Calculated properties

crystal & symmetry & case & functional & remark & result & experiment \\
\hline
Fe2CoPt2Ni3 & Pmmm & at p = 8 GPa & r2SCAN meta-GGA & - & a 3.598 Å; length of lattice vector b 3.659 Å; c-axis lattice parameter 7.218 Å; density 12.88 g/cm^3; avg. NN distance rNN 2.545 Å; shortest Co–neighbor distance in the first coordination shell 2.542 Å & - \\
K5H4Cl & R-3m & - & PET-MAD-S 1.6 (machine-learned potential) & - & bulk modulus 15 GPa & - \\
Ga5AlB2N8 & P3m1 & at p = 3 GPa & DFT (PBEsol) & - & electron effective mass 0.32 m0 & - \\
MoTlOCl4 & C2 & +2% [001] uniaxial strain & r2SCAN+rVV10 & - & net magnetic moment μ 0.14 Bohr magnetons per atom & - \\
UFe2P2 & P4/nmm & - & DFT (PBEsol) & - & volume 13.1 Å3/atom & - \\
monoclinic SrBiO3 & - & - & DFT (PBEsol) & - & electron effective mass 0.38 m0 & - \\
In3GaP4O16 & C2 & - & PET-OMat-S (machine-learned potential) & - & Hill-averaged shear modulus GH 45.78 GPa; E_Hill 125.8 GPa; Poisson's ratio (Hill) 0.374; polycrystalline longitudinal sound velocity 6.389 km/s; polycrystalline shear wave velocity 2.863 km/s; elastic Debye temperature θD 448.7 K & - \\
InSbP2O8 & C2/m & - & r2SCANh & - & R at 589 nm 7.504 %; real refractive index (589 nm) 1.754; extinction coefficient at 589 nm 0.000; real refractive index (193 nm) 1.849; extinction coefficient at 193 nm 0.766 & - \\
In2BNP2 & Cm & - & r2SCAN meta-GGA & doubtful: the gap is so narrow that the bands may be crossed or inverted & computed direct gap Eg,dir 0.216 eV & - \\
Mn2S3 & R-3c & - & MGGAC & - & net magnetic moment μ 0.00 Bohr magnetons per atom & - \\
W2CoPt2Ni & P4mm & - & r2SCAN meta-GGA & - & computed energy band gap 0.00 eV & - \\
Ru2IrO6 & P-3m1 & +1.6% biaxial strain in the (0001) plane, other dimensions held & r2SCAN meta-GGA & doubtful & E_strained − E_unstrained 10.20 meV atom⁻¹ & - \\
Au3In4 & C2/m & - & r2SCAN meta-GGA & - & N(E) within ~0.2 eV of EF 0.352 states/eV per atom & - \\
HgZn2S2Se & R3m & - & PET-OMAD-S+D3(BJ) (machine-learned potential) & without LO-TO splitting & top zone-centre optical mode 325 cm⁻¹ & - \\
Sn4Si2TeSe & P-6m2 & - & MS1 & - & volume 24.7 Å3/atom & - \\
InPbSb & P63mc & biaxially strained by -1.5% in the (0001) plane & TM & - & computed energy band gap 0.00 eV & - \\
CsMg2Cd2As3 & Pmmm & - & r2SCAN meta-GGA & - & volume 27.5 Å3/atom & - \\
Li4AlGa3O8 & P1 & - & r2SCAN meta-GGA & - & density 3.845 g/cm^3; avg. NN distance rNN 1.852 Å; a 4.978 Å; length of lattice vector b 5.368 Å; c-axis lattice parameter 6.335 Å; d_avg (Li site to first-shell neighbours) 1.971 Å & - \\
CoNiGe2Si2 & R3m & at 2.5 GPa & rMS-RPBEl & - & N(E) within ~0.2 eV of EF 0.192 states/eV per atom & - \\
RhCu4Al5 & C2/m & biaxially strained by +1.5% in the (010) plane & r2SCAN+rVV10 & - & volume 14.1 Å3/atom & - \\
ZrNi2Si2 & I4/mmm & biaxially strained by -2% in the (100) plane & r2SCAN+SOC & - & computed energy band gap 0.00 eV & - \\
Rb2Se5 & C2/m & on the lattice of K2Se5 & B1WC & - & computed direct gap Eg,dir 1.858 eV & - \\
α-SnSe & - & - & r2SCAN+rVV10 & - & harmonic average of the effective mass of holes over crystal directions 0.316 m0 & hole mass = 0.35 m_e (photoemission) \\
Rh5Co & P4/mmm & - & DFT (PBEsol) & - & bulk modulus 277 GPa & - \\
BaPd2Sb2 & C2/m & at p = 3 GPa & PET-OMat-S (machine-learned potential) & - & volume 24.1 Å3/atom & - \\
RuPtNi2Ge2 & P4mm & - & DFT (PBEsol) & - & volume 13.1 Å3/atom & - \\
CuCdGaS3 & Cc & 71% unlike-species pairs, P1 ordering & r2SCAN meta-GGA & - & E_form -0.73 eV/atom & - \\
La4PdO7 & C2/m & -0.5% [001] uniaxial strain & PET-OMAD-S (machine-learned potential) & - & volume 15.3 Å3/atom & unstrained La4PdO7 (C2/m): volume = 15.51 Å³/atom (diffraction) \\
Zn4SSeTe2 & P-4m2 & - & SevenNet-l3i5 (machine-learned potential) & - & E_form -0.58 eV/atom & - \\
Si3Ge2Sn & I-4m2 & - & DFT (PBEsol) & - & volume 23.0 Å3/atom & - \\
Pb4STe3 & P4/mmm & +2% strain along the [001] axis, no transverse cell relaxation & r2SCAN meta-GGA & - & computed energy band gap 0.45 eV & - \\
TaP & I41md & +2% strain along the [001] axis, no transverse cell relaxation & r2SCAN meta-GGA & - & avg. NN distance rNN 2.545 Å; shortest Ta–neighbor distance in the first coordination shell 2.545 Å; longest Ta bond length in the first coordination shell 2.547 Å & - \\